Q: What does r²SCAN give for HfV$_2$Mn$_3$ [#123] (remark: doubtful)?
A: The volume is 15.0 Å^3/atom.

Q: What does rVV10 give for InSiS$_3$ [#12]?
A: The volume is 22.9 Å^3/atom.

Task: estimate the GGA-PBEsol result for body-centered cubic W.
Answer: volume 15.7 Å^3/atom
Experiment gives it a volume of 15.85 Å³/atom (diffraction).

Q: What does MACE-MPA-0 (machine-learned potential) give for TlCu$_3$O$_2$ [#3]?
A: The volume is 16.7 Å^3/atom.